| Crystal | Space group | observed | Functional | Remark | Result |
|---|---|---|---|---|---|
| Ti3SiO8 | Immm | - | PBEsol | - | mean electronic relative permittivity 6.992; long-wavelength refractive index (mean over directions) 2.644 |
| CsRbSBr3I3 | R3m | - | PBEsol | doubtful | mean electronic relative permittivity 6.411; long-wavelength refractive index (mean over directions) 2.532 |
| CdSnO3 | R32 | - | PBEsol | doubtful | mean electronic relative permittivity 5.375 |
| Mg3ZnSi2O8 | P-3m1 | - | PBEsol | - | mean electronic relative permittivity 3.094; long-wavelength refractive index (mean over directions) 1.759; birefringence (extraordinary less ordinary index) -0.031 |
| YSi2TaO8 | I-4 | - | PBEsol | - | mean electronic relative permittivity 4.585; long-wavelength refractive index (mean over directions) 2.141; birefringence (extraordinary less ordinary index) -0.040 |
| CuAgAl2S4 | I-4 | - | PBE | - | mean electronic relative permittivity 6.258; long-wavelength refractive index (mean over directions) 2.502 |
| K2SeS2 | Cmc21 | - | PBEsol | doubtful | mean electronic relative permittivity 5.802; long-wavelength refractive index (mean over directions) 2.409 |
| M'-LuTaO4 | - | electronic permittivity 4.18 (M'-type fergusonite, P2/a, ceramic, 300 K, infrared reflectivity fit) | r2SCAN | - | mean electronic relative permittivity 4.404; long-wavelength refractive index (mean over directions) 2.098 |
| InGa2Al3As2P4 | Cm | - | PBEsol | doubtful | mean electronic relative permittivity 9.959 |
| SnGe2Si3N8 | Pm | - | LDA | - | mean electronic relative permittivity 4.925 |
| ScInO3 | R3c | - | PBE | - | mean electronic relative permittivity 4.806; long-wavelength refractive index (mean over directions) 2.192; birefringence (extraordinary less ordinary index) -0.069 |
| α-AlF3 | - | refractive index 1.38 (at 589 nm) | PBE | - | mean electronic relative permittivity 1.935; long-wavelength refractive index (mean over directions) 1.391; birefringence (extraordinary less ordinary index) 0.001 |
| SiO2 | P1 | SiO2 (cristobalite): refractive index 1.487 (at 589 nm); SiO2 (phase not stated): electronic permittivity 2.3 (square of refractive index) | PBEsol | - | mean electronic relative permittivity 2.060; long-wavelength refractive index (mean over directions) 1.435 |
| Li2TaNbO6 | R3 | - | PBEsol | - | mean electronic relative permittivity 5.380; long-wavelength refractive index (mean over directions) 2.320; birefringence (extraordinary less ordinary index) 0.004 |
| Sn2S3Se | P1 | - | r2SCAN | - | mean electronic relative permittivity 5.310; long-wavelength refractive index (mean over directions) 2.304 |
| BaSrTi2O6 | I4mm | Ba0.5Sr0.5TiO3 (alloy, Pm-3m): electronic permittivity 5.72 (298 K, square of refractive index, film deposited at 40% OMR, refractive index squared), refractive index 2.37 (film, at 600 nm, 298 K) | PBEsol | - | mean electronic relative permittivity 6.252; long-wavelength refractive index (mean over directions) 2.500 |
| Be2SiGeAs4 | I-4 | - | PBE | doubtful | mean electronic relative permittivity 12.01; long-wavelength refractive index (mean over directions) 3.466 |
| BaPbTi2O6 | I4mm | - | PBEsol | - | mean electronic relative permittivity 6.730; long-wavelength refractive index (mean over directions) 2.594 |
| NaInSi2O6 pyroxene | - | refractive index 1.693 (at 589 nm, petrographic microscope) | PBE | - | mean electronic relative permittivity 3.030; long-wavelength refractive index (mean over directions) 1.741 |
| Sc2TaNbO8 | C222 | - | PBEsol | - | mean electronic relative permittivity 5.041; long-wavelength refractive index (mean over directions) 2.245 |
| Rb2KScH6 | Fm-3m | - | PBE | - | mean electronic relative permittivity 3.005 |
| HfGeO4 | Cmmm | - | PBEsol | - | mean electronic relative permittivity 4.687 |
| zinc-blende AlAs | F-43m | electronic permittivity 8.16 (300 K), refractive index 3.178 (zincblende, at 573 nm) | PBEsol | - | mean electronic relative permittivity 9.565; long-wavelength refractive index (mean over directions) 3.093; birefringence (extraordinary less ordinary index) 0.000 |
| Na4Br3Cl | Pm-3m | - | PBEsol | - | mean electronic relative permittivity 2.841; long-wavelength refractive index (mean over directions) 1.685; birefringence (extraordinary less ordinary index) 0.000 |